Simulation summary

Calculations on CsAlMo2O8 (P-3m1) with DFT-HSE06 yield a high-frequency dielectric constant of 2.74, a real part of the refractive index of 1.66, an optical birefringence of 0.030, a reflectivity below the band gap of 0.061 and an electronic polarizability of 19.1 Å³ per formula unit.
Calculations on MoNaF6 (C2/m) with r2SCAN+U and HSE06 (remark: has imaginary modes) yield a high-frequency dielectric constant of 1.95, a vibrational part of the static dielectric constant of 2.26, a real part of the refractive index of 1.40, an optical birefringence of 0.007, a reflectivity below the band gap of 0.027 and an electronic polarizability of 7.61 Å³ per formula unit.
Calculations on NaGaSe2O6 (Pnma) with DFT-r2SCAN (remark: has imaginary modes) yield a high-frequency dielectric constant of 3.34, a real part of the refractive index of 1.83, an optical birefringence of 0.102, a reflectivity below the band gap of 0.086, an electronic polarizability of 13.6 Å³ per formula unit and a highest polar longitudinal optical phonon frequency of 883 cm⁻¹.
Calculations on CuBaF5 (Immm) with DFT-HSE06 yield a high-frequency dielectric constant of 2.67, a real part of the refractive index of 1.63, an optical birefringence of 0.236, a reflectivity below the band gap of 0.058 and an electronic polarizability of 8.20 Å³ per formula unit.
With DFT-r2SCAN, we obtain for CdMg2S3 (Fdd2) a high-frequency dielectric constant of 4.25, a vibrational part of the static dielectric constant of 2.81, a real part of the refractive index of 2.06, an optical birefringence of 0.003, a reflectivity below the band gap of 0.120 and an electronic polarizability of 17.5 Å³ per formula unit.
With DFT-r2SCAN, we obtain for PbZrO3 (lead zirconate) (Pba2) a high-frequency dielectric constant of 5.45, a real part of the refractive index of 2.33, an optical birefringence of 0.036, a reflectivity below the band gap of 0.160, an electronic polarizability of 10.5 Å³ per formula unit and a highest polar longitudinal optical phonon frequency of 777 cm⁻¹. In the lab, PbZrO3 (Pbam) shows an electronic permittivity of 4.8 and a refractive index of 2.16 (at 589 nm, least principal value).
With r2SCAN and HSE06, we obtain for YGd3O6 (R-3) a high-frequency dielectric constant of 3.68, a vibrational part of the static dielectric constant of 9.51, a real part of the refractive index of 1.92, an optical birefringence of 0.015, a reflectivity below the band gap of 0.099 and an electronic polarizability of 17.6 Å³ per formula unit.
With DFT-HSE06, we obtain for SrTi3B4O12 (C2) a high-frequency dielectric constant of 3.81, a real part of the refractive index of 1.95, an optical birefringence of 0.089, a reflectivity below the band gap of 0.104 and an electronic polarizability of 24.2 Å³ per formula unit.
Calculations on RbH3P2O6 (P-1) with DFT-HSE06 yield a high-frequency dielectric constant of 2.32, a real part of the refractive index of 1.52, an optical birefringence of 0.027, a reflectivity below the band gap of 0.043 and an electronic polarizability of 11.6 Å³ per formula unit.
With DFT-r2SCAN, we obtain for columbite-type magnesium niobate a high-frequency dielectric constant of 4.56, a vibrational part of the static dielectric constant of 17.2, a real part of the refractive index of 2.14, an optical birefringence of 0.200, a reflectivity below the band gap of 0.131 and an electronic polarizability of 13.2 Å³ per formula unit.
With r2SCAN+U and HSE06, we obtain for MoInMgO4 (Imma) a high-frequency dielectric constant of 4.08, a vibrational part of the static dielectric constant of 4.98, a real part of the refractive index of 2.02, an optical birefringence of 0.210, a reflectivity below the band gap of 0.114 and an electronic polarizability of 10.6 Å³ per formula unit.
With DFT-r2SCAN, we obtain for sinoite (disilicon dinitride oxide) a high-frequency dielectric constant of 3.19, a vibrational part of the static dielectric constant of 2.74, a real part of the refractive index of 1.79, an optical birefringence of 0.104, a reflectivity below the band gap of 0.080 and an electronic polarizability of 5.98 Å³ per formula unit. Measurements on it find a refractive index of 1.74 (at 589 nm, least principal value).
Calculations on MoW2Te6 (P-6m2) with r2SCAN and r2SCAN+rVV10 yield a high-frequency dielectric constant of 13.8, a vibrational part of the static dielectric constant of 0.78, a real part of the refractive index of 3.72, an optical birefringence of 1.559, a reflectivity below the band gap of 0.332 and an electronic polarizability of 46.3 Å³ per formula unit.
Calculations on Zn3Ti2O7 (Cmc21) with DFT-r2SCAN yield a high-frequency dielectric constant of 5.74, a vibrational part of the static dielectric constant of 60.8, a real part of the refractive index of 2.40, an optical birefringence of 0.036, a reflectivity below the band gap of 0.169 and an electronic polarizability of 17.9 Å³ per formula unit.
Calculations on KAlMo2O8 (potassium aluminum molybdate) (P-3m1) with DFT-r2SCAN yield a high-frequency dielectric constant of 2.96, a vibrational part of the static dielectric constant of 3.66, a real part of the refractive index of 1.72, an optical birefringence of 0.038, a reflectivity below the band gap of 0.070 and an electronic polarizability of 17.7 Å³ per formula unit.
With DFT-r2SCAN, we obtain for Cs2Sr2C3O9 (I2_13) a high-frequency dielectric constant of 2.64, a real part of the refractive index of 1.62, an optical birefringence of 0.000, a reflectivity below the band gap of 0.057, an electronic polarizability of 21.4 Å³ per formula unit and a highest polar longitudinal optical phonon frequency of 1496 cm⁻¹.